compound & space group & system & functional & remark & result & experimental value \\
\hline
Fe3Al2Si & P63/mmc & - & r²SCAN & - & shortest Fe–Si distance 2.34 Å; shortest Fe–Al distance 2.69 Å & - \\
Cs2Tl2ZnF6 & C2/m & - & r²SCAN & - & electron density-of-states effective mass 1.4 m0; CB effective density of states at room temperature 4.2e+19 cm⁻³; energy of the next conduction band above the lowest one 0.95 eV; valence-band hole effective mass 4.0 m0; hole density-of-states effective mass 5.2 m0; effective density of states in the valence band at room temperature 3e+20 cm⁻³ & - \\
Na6HfF12 & P-1 & - & r²SCAN & - & me* at 2° from [011] 50 m0 & - \\
Zr4RhPt & I422 & - & r²SCAN & - & elastic shear modulus 22.4 GPa; modulus of elasticity 63.7 GPa; Poisson's ratio 0.42; calculated density 9.15 g cm⁻³; B 139 GPa; universal anisotropy 1.8 & - \\
Sr8Sn2Si & C2/m & - & r²SCAN & - & elastic constant C46 0.7 GPa & - \\
CaAu2Sn & P63/mmc & - & r²SCAN & - & elastic constant C11 115 GPa; elastic constant C12 69.9 GPa; elastic constant C13 53.5 GPa; elastic constant C33 93.1 GPa; elastic constant C44 30.2 GPa & - \\
Ba3InZr2O9 & P-3m1 & - & r²SCAN & - & elastic shear modulus 75.6 GPa; modulus of elasticity 192 GPa; Poisson's ratio 0.27; calculated density 6.27 g cm⁻³; B 140 GPa; universal anisotropy 0.09 & - \\
Cu4PtO5 & P2/m & - & r²SCAN & - & bulk elastic modulus 173 GPa & - \\
BaCuSi & P213 & - & r²SCAN & metallic, and in good metals electrons carry most of the heat & Pugh ratio (K/G) 2.12; longitudinal sound velocity 4.13 km s⁻¹; shear wave velocity 2.22 km s⁻¹; vm 2.48 km s⁻¹; θ_Debye 255 K; κ_min 0.57 W m⁻¹ K⁻¹ & - \\
Sr2AgCl6 & P21/c & - & r2SCAN+rVV10 & - & calculated min. direct gap 0.74 eV & - \\
Hf10NiSnSb4 & I422 & - & r²SCAN & - & absorptive part of the interband relative permittivity at 0.5 eV 69; absorptive part of the interband relative permittivity at 0.75 eV 50; absorptive part of the interband relative permittivity at 1 eV 38; absorptive part of the interband relative permittivity at 1.25 eV 30; absorptive part of the interband relative permittivity at 1.5 eV 24; absorptive part of the interband relative permittivity at 2 eV 16 & - \\
α-zinc diphosphide & P43212 & - & GW (G0W0 from r2SCAN) & - & calculated min. direct gap 2.39 eV; Z factor at the valence band edge 0.77; Z_CBM 0.78; calculated band gap with SOC 2.25 eV; calculated Eg^dir (with SOC) 2.39 eV & smallest direct gap 2.46 eV (optical spectra), band gap 2.21 eV (optical spectra) \\
NaCuMgS2 & P2/c & - & r²SCAN & - & magnitude of the Cu quadrupole coupling constant 64.2 MHz; highest NQR transition frequency for Cu 32.3 MHz; Mg-site Vzz 1.22 ×10²¹ V/m²; Mg quadrupolar asymmetry parameter ηQ 0.32; magnitude of the Mg quadrupole coupling constant 5.86 MHz; highest NQR transition frequency for Mg 1.72 MHz & - \\
α-Ti2Be17 & - & - & r²SCAN & - & L* 76; redness (a*) 0.00; CIE b* 2; colour coordinate C* (CIELAB) 2 & - \\
Ba4As2P & I-42d & - & r2SCAN+rVV10 & - & ρλ figure of merit along the worst transport axis 48.1 ×10⁻¹⁶ Ω m²; transport spin polarization Pt -12 % & - \\
Pa2H2SeS & P-3m1 & - & r²SCAN & - & unscreened free-electron (Drude) plasma energy 1.83 eV; minimum unscreened plasma energy over polarizations 1.09 eV; lowest plasmon energy ħω_pl 18.26 eV; absorptance averaged over the solar spectrum in the opaque limit 57 %; T_lum (film thickness 10 nm) 55 %; hyperbolic spectral bandwidth Δ(ħω) 0.00 eV & - \\
La2ScCu3Ge4 & P-4m2 & - & r²SCAN & - & L* 77; redness (a*) -3; CIE b* 0.00; colour coordinate C* (CIELAB) 3 & - \\
H2SeO3 & P212121 & - & r2SCAN+rVV10 & - & elastic shear modulus 13.6 GPa; modulus of elasticity 34.1 GPa; Poisson's ratio 0.26; calculated density 3.27 g cm⁻³; B 21.9 GPa; universal anisotropy 1.2 & density 3004 kg/m³ (288 K) \\
CeCdSn2 & P4/mmm & - & r²SCAN & - & ratio of absorption cross-section to particle volume for a small sphere suspended in water at wavelengths of 400 to 700 nm 17 μm²/μm³; ratio of absorption cross-section to particle volume for a small sphere suspended in water at wavelengths of 700 to 1350 nm 4.3 μm²/μm³ & - \\
CaMgZn & Pbcm & - & r²SCAN & - & PDOS(EF) of calcium 3d orbitals per eV per atom of Ca 0.55; PDOS(EF) of zinc 3d orbitals per eV per atom of Zn 0.003 & - \\
Sr2Rh6As5 & I4/mmm & - & r²SCAN & - & ρλ figure of merit along the worst transport axis 30.8 ×10⁻¹⁶ Ω m² & - \\
ordered Sr0.25Ca0.75Ag2 & R3m & - & r²SCAN & metallic, and in good metals electrons carry most of the heat & Pugh ratio (K/G) 3.69; longitudinal sound velocity 3.45 km s⁻¹; shear wave velocity 1.54 km s⁻¹; vm 1.74 km s⁻¹; θ_Debye 183 K; κ_min 0.45 W m⁻¹ K⁻¹ & - \\
Sc2RuGe & P4/mmm & - & r²SCAN & - & E_form -0.71 eV per atom & - \\
Pd8GaSn2 & Immm & - & r²SCAN & - & real part of the dielectric constant at a wavelength of 633 nm -7.5; ε2 at 633 nm 15 & - \\
La2Pt6SnB & R-3m & - & r²SCAN & - & R(450 nm) 46 %; R(550 nm) 55 %; R(633 nm) 58 %; R(650 nm) 57 % & - \\
Tb2CrN4 & P21/m & - & r²SCAN & - & E_form -1.31 eV per atom & - \\
Na4In3RuO8 & R-3m & - & r²SCAN & - & E_form -1.72 eV per atom & - \\
La3Ru2Sn7 & Cmmm & - & r²SCAN & - & shortest Ru–Sn distance 2.58 Å; shortest La–Sn distance 3.33 Å & - \\
Ba2Pd6ZnB & R-3m & - & r²SCAN & - & magnitude of the Pd quadrupole coupling constant 127 MHz; highest NQR transition frequency for Pd 37.0 MHz; Zn-site Vzz -9.27 ×10²¹ V/m²; Zn quadrupolar asymmetry parameter ηQ 0.00; magnitude of the Zn quadrupole coupling constant 27.3 MHz; highest NQR transition frequency for Zn 8.20 MHz & - \\
VZnAl2 & P4/mmm & - & r²SCAN & - & E_form -0.22 eV per atom & - \\
CsNaRuF6 & P312 & - & HSE & - & calculated min. direct gap 2.53 eV & - \\
Rb3PbSn2Cl9 & P-3m1 & 119Sn Mössbauer spectrum & r2SCAN+rVV10 & - & Sn isomer shift relative to CaSnO3 or SnO2 4.23 mm/s; quadrupole splitting ΔEQ of Sn -0.02 mm/s; Sn-site Vzz 0.29 ×10²¹ V/m²; Sn quadrupolar asymmetry parameter ηQ 0.00 & - \\